{"compound": "intermetallic CoPt4", "space_group": "R-3m", "system": "parallel (FM) spin order", "method": "DFT (PBEsol)", "lattice parameter a [angstrom]": 2.722, "unit-cell edge length c [angstrom]": 33.37, "mass density [g cm⁻³]": 19.53, "average nearest-neighbor distance [angstrom]": 2.636}
{"compound": "Ti3MoAl2", "space_group": "P-3m1", "system": "+0.75% uniaxial strain along [0001]", "method": "DFT (r2SCAN)", "lattice parameter a [angstrom]": 4.472, "unit-cell edge length c [angstrom]": 5.553, "mass density [g cm⁻³]": 5.068, "average nearest-neighbor distance [angstrom]": 2.706, "shortest Ti–neighbor distance in the first coordination shell [angstrom]": 2.675, "largest Ti–ligand distance in the first coordination shell [angstrom]": 3.235}
{"compound": "intermetallic WMo6", "space_group": "C2/m", "system": "(001)-plane biaxial strain: +1.6%", "method": "DFT (r2SCAN)", "lattice parameter a [angstrom]": 18.42, "b-axis lattice constant [angstrom]": 4.535, "unit-cell edge length c [angstrom]": 2.697, "mass density [g cm⁻³]": 11.25, "average nearest-neighbor distance [angstrom]": 2.697, "shortest W–neighbor distance in the first coordination shell [angstrom]": 2.697}
{"compound": "intermetallic PtCu5", "space_group": "Cmmm", "system": "pressure: 5 GPa", "method": "DFT (PBEsol)", "lattice parameter a [angstrom]": 3.639, "b-axis lattice constant [angstrom]": 10.68, "unit-cell edge length c [angstrom]": 3.614, "mass density [g cm⁻³]": 12.12, "average nearest-neighbor distance [angstrom]": 2.507, "mean distance between the platinum site and the 12 closest atoms [angstrom]": 2.569}
{"compound": "intermetallic TaTiCo6", "space_group": "Pmm2", "system": "(001)-plane biaxial strain: -2%", "method": "DFT (PBEsol)", "lattice parameter a [angstrom]": 3.975, "b-axis lattice constant [angstrom]": 4.931, "unit-cell edge length c [angstrom]": 4.606, "mass density [g cm⁻³]": 10.71, "average nearest-neighbor distance [angstrom]": 2.432, "shortest Ti–neighbor distance in the first coordination shell [angstrom]": 2.476}
{"compound": "LuBiC3N6", "space_group": "R3", "system": "(0001)-plane biaxial strain: -2%", "method": "hybrid DFT (HSE06)", "lattice parameter a [angstrom]": 6.347, "unit-cell edge length c [angstrom]": 15.13, "mass density [g cm⁻³]": 4.757, "average nearest-neighbor distance [angstrom]": 1.408, "shortest N–neighbor distance in the first coordination shell [angstrom]": 1.204, "largest N–ligand distance in the first coordination shell [angstrom]": 1.238}
{"compound": "FeMg6Ge2 (iron magnesium germanide)", "space_group": "P-62m", "system": "(11-20)-plane biaxial strain: -3%", "method": "DFT (r2SCAN)", "lattice parameter a [angstrom]": 7.709, "unit-cell edge length c [angstrom]": 3.057, "mass density [g cm⁻³]": 3.579, "average nearest-neighbor distance [angstrom]": 2.752, "shortest Mg–neighbor distance in the first coordination shell [angstrom]": 2.668, "largest Mg–ligand distance in the first coordination shell [angstrom]": 3.159}
{"compound": "α-Mg2C3", "system": "(001)-plane biaxial strain: -1%", "method": "hybrid DFT (HSE06)", "lattice parameter a [angstrom]": 5.213, "b-axis lattice constant [angstrom]": 6.331, "unit-cell edge length c [angstrom]": 3.748, "mass density [g cm⁻³]": 2.272, "average nearest-neighbor distance [angstrom]": 1.661, "shortest Mg–neighbor distance in the first coordination shell [angstrom]": 2.177, "expt.": "Mg2C3 (Pnnm): a = 5.279 Å (powder X-ray diffraction, on the paper's own axes); unstrained Mg2C3 (Pnnm): density = 2.21 g/cm³ (X-ray density)"}
{"compound": "C4H6N6O3", "space_group": "C2/c", "system": "(001)-plane biaxial strain: +1.2%", "method": "HSE06+D3", "lattice parameter a [angstrom]": 12.91, "b-axis lattice constant [angstrom]": 8.837, "unit-cell edge length c [angstrom]": 7.058, "mass density [g cm⁻³]": 1.673, "average nearest-neighbor distance [angstrom]": 1.144, "shortest O–neighbor distance in the first coordination shell [angstrom]": 0.992, "expt.": "C4H6N6O3 (C2/c): a = 12.844, b = 8.919, c = 6.988 Å (100 K, X-ray diffraction, on the paper's own axes)"}
{"compound": "Ba6Ni5O15 (barium nickel oxide)", "space_group": "R32", "system": "pressure: 6 GPa", "method": "DFT (r2SCAN)", "lattice parameter a [angstrom]": 9.747, "unit-cell edge length c [angstrom]": 12.58, "mass density [g cm⁻³]": 6.533, "average nearest-neighbor distance [angstrom]": 2.013, "shortest Ba–neighbor distance in the first coordination shell [angstrom]": 2.516, "largest Ba–ligand distance in the first coordination shell [angstrom]": 2.965, "expt.": "Ba6Ni5O15 (R32) at ambient pressure: a = 9.889, c = 12.867 Å (single crystal, single-crystal X-ray diffraction)"}
{"compound": "intermetallic Fe5Al6", "space_group": "Immm", "system": "(010)-plane biaxial strain: +1%", "method": "DFT (PBEsol)", "lattice parameter a [angstrom]": 4.031, "b-axis lattice constant [angstrom]": 5.835, "unit-cell edge length c [angstrom]": 11.95, "mass density [g cm⁻³]": 5.213, "average nearest-neighbor distance [angstrom]": 2.443, "shortest Al–neighbor distance in the first coordination shell [angstrom]": 2.434}
{"compound": "ordered Cs0.5Na0.5Br", "space_group": "P4/nmm", "system": "(001)-plane biaxial strain: -0.75%", "method": "hybrid DFT (HSE06)", "lattice parameter a [angstrom]": 5.416, "unit-cell edge length c [angstrom]": 10.65, "mass density [g cm⁻³]": 3.357, "average nearest-neighbor distance [angstrom]": 3.012, "shortest Na–neighbor distance in the first coordination shell [angstrom]": 2.796, "largest Na–ligand distance in the first coordination shell [angstrom]": 2.865}
{"compound": "AlB2-type HfB2", "space_group": "P6/mmm", "system": "+3% uniaxial strain along [1-100]", "method": "DFT (r2SCAN)", "lattice parameter a [angstrom]": 3.203, "unit-cell edge length c [angstrom]": 3.452, "mass density [g cm⁻³]": 11.01, "average nearest-neighbor distance [angstrom]": 2.047, "shortest B–neighbor distance in the first coordination shell [angstrom]": 1.815, "largest B–ligand distance in the first coordination shell [angstrom]": 1.874, "expt.": "unstrained HfB2 (C32, P6/mmm): a = 3.14, c = 3.47 Å; unstrained HfB2 (hexagonal, P6/mmm): density = 11.2 g/cm³ (theoretical density)"}
{"compound": "PbO2 (lead oxide)", "space_group": "Pnma", "system": "uniaxial strain ε = +1% along [010]", "method": "DFT (r2SCAN)", "lattice parameter a [angstrom]": 8.041, "b-axis lattice constant [angstrom]": 3.557, "unit-cell edge length c [angstrom]": 5.644, "mass density [g cm⁻³]": 9.843, "average nearest-neighbor distance [angstrom]": 2.217, "shortest Pb–neighbor distance in the first coordination shell [angstrom]": 2.214, "expt.": "unstrained PbO2 (β, P42/mnm): density = 9.375 g/cm³ (single crystal)"}
{"compound": "BaTiRuO6 (barium titanium ruthenium oxide)", "space_group": "P-31m", "system": "pressure: 4.5 GPa", "method": "DFT (r2SCAN)", "lattice parameter a [angstrom]": 5.247, "unit-cell edge length c [angstrom]": 10.43, "mass density [g cm⁻³]": 5.107, "average nearest-neighbor distance [angstrom]": 1.990, "shortest Ru–neighbor distance in the first coordination shell [angstrom]": 1.911, "largest Ru–ligand distance in the first coordination shell [angstrom]": 1.911}
{"compound": "Ba2InGaO5", "space_group": "Cm", "method": "DFT (r2SCAN)", "lattice parameter a [angstrom]": 11.37, "b-axis lattice constant [angstrom]": 4.229, "unit-cell edge length c [angstrom]": 6.292, "mass density [g cm⁻³]": 6.152, "average nearest-neighbor distance [angstrom]": 2.101, "angle between the a and c axes of the conventional cell [degrees]": 105.8}
{"compound": "ordered Fe3Si0.5Ge0.5", "space_group": "P4/mmm", "system": "ferromagnetic", "method": "DFT (PBEsol)", "lattice parameter a [angstrom]": 3.945, "unit-cell edge length c [angstrom]": 5.595, "mass density [g cm⁻³]": 8.309, "average nearest-neighbor distance [angstrom]": 2.410}
{"compound": "In5GaSb6 (indium gallium antimonide)", "space_group": "C222", "method": "DFT (r2SCAN)", "lattice parameter a [angstrom]": 6.487, "b-axis lattice constant [angstrom]": 19.45, "unit-cell edge length c [angstrom]": 6.490, "mass density [g cm⁻³]": 5.576, "average nearest-neighbor distance [angstrom]": 2.771, "shortest Sb–neighbor distance in the first coordination shell [angstrom]": 2.688}
{"compound": "intermetallic MnNi5Cu6", "space_group": "Immm", "method": "DFT (r2SCAN)", "lattice parameter a [angstrom]": 3.541, "b-axis lattice constant [angstrom]": 7.141, "unit-cell edge length c [angstrom]": 10.63, "mass density [g cm⁻³]": 9.012, "average nearest-neighbor distance [angstrom]": 2.480, "shortest Ni–neighbor distance in the first coordination shell [angstrom]": 2.471}
{"compound": "C6H6IP", "space_group": "P21/m", "system": "-1.6% uniaxial strain along [010]", "method": "HSE06+D3", "lattice parameter a [angstrom]": 7.222, "b-axis lattice constant [angstrom]": 6.918, "unit-cell edge length c [angstrom]": 7.778, "mass density [g cm⁻³]": 2.022, "average nearest-neighbor distance [angstrom]": 1.247, "shortest P–neighbor distance in the first coordination shell [angstrom]": 1.717}
{"compound": "In2Ga2STe5", "space_group": "Cm", "system": "(100)-plane biaxial strain: +1.5%", "method": "hybrid DFT (HSE06)", "lattice parameter a [angstrom]": 14.08, "b-axis lattice constant [angstrom]": 4.264, "unit-cell edge length c [angstrom]": 12.44, "mass density [g cm⁻³]": 5.092, "average nearest-neighbor distance [angstrom]": 2.604, "shortest S–neighbor distance in the first coordination shell [angstrom]": 2.519}
{"compound": "C4H12CuN2O6", "space_group": "C2/c", "method": "rVV10", "lattice parameter a [angstrom]": 13.92, "b-axis lattice constant [angstrom]": 5.512, "unit-cell edge length c [angstrom]": 11.46, "mass density [g cm⁻³]": 2.014, "average nearest-neighbor distance [angstrom]": 1.139, "angle between the a and c axes of the conventional cell [degrees]": 111.6}
{"compound": "Mo5C3 (molybdenum carbide)", "space_group": "I4/mcm", "system": "pressure: 4 GPa", "method": "DFT (r2SCAN)", "lattice parameter a [angstrom]": 8.500, "unit-cell edge length c [angstrom]": 5.045, "mass density [g cm⁻³]": 9.399, "average nearest-neighbor distance [angstrom]": 2.281, "mean distance between the carbon site and the 10 closest atoms [angstrom]": 2.453}
{"compound": "Y2ScAlN4", "space_group": "C2/m", "system": "+2% uniaxial strain along [010]", "method": "DFT (PBEsol)", "lattice parameter a [angstrom]": 10.66, "b-axis lattice constant [angstrom]": 3.301, "unit-cell edge length c [angstrom]": 5.617, "mass density [g cm⁻³]": 5.215, "average nearest-neighbor distance [angstrom]": 2.249, "shortest Y–neighbor distance in the first coordination shell [angstrom]": 2.343}